| Formula | Space group | System | lab value | Method | Result |
|---|---|---|---|---|---|
| Ba₂IrAu | R3m, #160 | - | - | SCAN | near-Fermi-level density of states (DOS, window half-width ≈ 0.2 eV) 0.686 states/eV per atom; Fermi-surface average of vF 2.362 10⁵ m/s |
| Pb2TiBiSe6 | R-3 | -3% biaxial strain in the (0001) plane | - | r2SCAN meta-GGA | strain perpendicular to the (0001) plane 3.404 % |
| In3AlNAs3 | P3m1 | +2.4% biaxial strain in the (0001) plane | - | r2SCAN meta-GGA | V/N 24.4 Å3/atom |
| BaIn₂O₄ | P2₁/m, #11 | +0.8% biaxial strain parallel to (100) | unstrained BaIn2O4 (monoclinic, P21/c): band gap 2.8 eV (powder, diffuse reflectance) | TPSSh | calculated electronic band gap 3.20 eV |